DFT results

O$_5$SbV (No. 38); DFT-PBE; volume 13 Å^3/atom
rock-salt GeSe (Fm-3m); DFT-PBE; volume 23 Å^3/atom [expt.: GeSe (Pnma): volume 22.57 Å³/atom (diffraction)]
ordered Mg$_{0.75}$Cd$_{0.25}$O (No. 221), biaxially strained by +2% in the (001) plane; DFT-PBEsol; calculated density 4.757 g/cm3; average nearest-neighbor distance ⟨d$_{NN}$⟩ 2.165 angstrom; minimum first-shell distance around Cd 2.165 angstrom; distance from Cd to its farthest first-shell neighbor 2.242 angstrom; lattice strain perpendicular to the (001) planes -1.496 %
rhombohedral lithium nickelate, biaxially strained by +3.6% in the (0001) plane; SevenNet-0 (machine-learned potential); volume 9 Å^3/atom
AlNbO4 (Cmmm), +3% uniaxial strain along [001], other dimensions held; SevenNet-l3i5 (machine-learned potential) (remark: without LO-TO splitting); highest-frequency Γ mode without LO–TO splitting 760 cm^-1
Al$_3$Au$_3$Ni$_2$ (No. 99); MACE-MPA-0 (machine-learned potential) (remark: without LO-TO splitting); highest-frequency Γ mode without LO–TO splitting 328 cm^-1
hcp Ru (P63/mmc), +2.25% biaxial strain in the (0001) plane, other dimensions held; DFT-PBEsol; D(E) averaged from about 0.2 eV below to about 0.2 eV above E$_F$ 0.814 states/eV per atom; mean Fermi velocity ⟨v$_F$⟩ 6.606 10⁵ m/s; E$_{strain}$ 29.89 meV atom⁻¹; mean in-plane stress (negative in compression) 16.07 GPa
Li$_3$OBr (lithium oxide bromide) (No. 221), lattice fixed to that of Li$_3$OCl; HSE06@PBE; calculated bandgap energy 6.1 eV
B1 indium(III) arsenide, biaxially strained by +0.8% in the (111) plane; GFN1-xTB (tight binding); volume 19 Å^3/atom [expt.: unstrained InAs (F-43m): volume 27.79 Å³/atom (diffraction)]
Mg3ZnF8 (Cmmm); DFT-PBEsol; volume 11 Å^3/atom
MoSSe (No. 186), uniaxial strain ∥ [1$\bar{1}$00]: +1.6%, transverse dimensions constant; TASK; calculated smallest direct gap 1.687 eV
HfWTe8 (P422); DFT-PBEsol; unit-cell edge length a 6.478 angstrom; cell parameter along the c axis 6.857 angstrom; calculated density 7.983 g/cm3; average nearest-neighbor distance ⟨d$_{NN}$⟩ 2.836 angstrom
AgAu2In (F-43m); SevenNet-0 (machine-learned potential); volume 19 Å^3/atom
wurtzite zinc(II) sulfide (No. 186), +2.4% biaxial (0001) strain at constant perpendicular cell length; PBE+D3; E$_{strain}$ 10.90 meV atom⁻¹; mean in-plane stress (negative in compression) 4.147 GPa
CsAlO$_2$ (caesium aluminate) (No. 227); DFT-PBE; volume 17 Å^3/atom [expt.: volume 16.60 Å³/atom (diffraction)]
GeSi5 (C2/m), +2.4% biaxial strain in the (100) plane; GFN1-xTB (tight binding); E$_{strain}$ 10.84 meV atom⁻¹; mean in-plane stress (negative in compression) 3.119 GPa
WMo2 (P-3m1), +1% biaxial strain in the (0001) plane, other dimensions held; PET-MAD-S 1.6 (machine-learned potential); E$_{strain}$ 4.710 meV atom⁻¹; mean in-plane stress (negative in compression) 4.715 GPa
ordered Hf$_{0.25}$Zr$_{0.25}$Ti$_{0.5}$S$_2$ (No. 156); optB88-vdW; heat of formation -1.7 eV atom⁻¹
CoCu$_4$Ni$_2$Pt (No. 123); WC; D(E) averaged from about 0.2 eV below to about 0.2 eV above E$_F$ 1.220 states/eV per atom; spin polarisation near the Fermi level -63.62 %; highest spin magnetic moment among all atomic sites 1.649 μB
FePd (iron palladium) (No. 166); DFT-PBE; heat of formation 0.0 eV atom⁻¹
CsNiO$_9$P$_3$ (No. 146); DFT-PBE; volume 17 Å^3/atom
trechmannite (AgAsS$_2$), biaxially strained by +1% in the (0001) plane; DFT-PBEsol; E$_{strain}$ 0.695 meV atom⁻¹; mean in-plane stress (negative in compression) 0.568 GPa
ordered Hf$_{0.5}$Ti$_{0.5}$NbC$_2$ (No. 12); MACE-MPA-0 (machine-learned potential) (remark: without LO-TO splitting); highest-frequency Γ mode without LO–TO splitting 694 cm^-1
Cs$_3$Cu$_8$Se$_6$ (No. 12), biaxially strained by +1% in the (001) plane; DFT-PBEsol; unit-cell edge length a 18.98 angstrom; b 4.016 angstrom; cell parameter along the c axis 10.34 angstrom; calculated density 6.160 g/cm3; average nearest-neighbor distance ⟨d$_{NN}$⟩ 2.585 angstrom; minimum first-shell distance around Cu 2.346 angstrom [expt.: Cs3Cu8Se6 (C2/m): a = 19.076, b = 4.078, c = 10.449 Å (diffraction, on the paper's own axes)]
CaCo$_3$O$_{12}$Sn$_4$ (No. 204); PBE+U; highest spin magnetic moment among all atomic sites 2.690 μB
AgBiP$_2$Se$_6$, isolated sheet; revPBE+D3(BJ) (remark: doubtful); electron affinity (EA) 4.2 eV
Mn5Co4Ni (P4/mmm); DFT-PBE (remark: doubtful: it includes the strain energy of another functional's geometry); heat of formation 0.0 eV atom⁻¹
Ge$_3$O$_8$Ti (No. 12), biaxially strained by +2% in the (010) plane; DFT-PBEsol; direction-averaged hole mass m$_h$ (harmonic mean) 1.554 m_e; E$_{strain}$ 7.769 meV atom⁻¹; mean in-plane stress (negative in compression) 6.571 GPa
AsGaNi$_2$ (No. 31); DFT-PBE; distance from Ni to its farthest first-shell neighbor 2.943 angstrom
Sr2ZrRuO6 (I4/m); DFT-PBE; D(E) averaged from about 0.2 eV below to about 0.2 eV above E$_F$ 0.267 states/eV per atom; spin polarisation near the Fermi level -99.07 %; highest spin magnetic moment among all atomic sites 1.473 μB
YAl$_2$ (yttrium dialuminide) (No. 227); DFT-PBE (remark: without LO-TO splitting); highest-frequency Γ mode without LO–TO splitting 391 cm^-1
FeNiPdPt (No. 47), +1% uniaxial deformation along [010]; MACE-MPA-0 (machine-learned potential); volume 14 Å^3/atom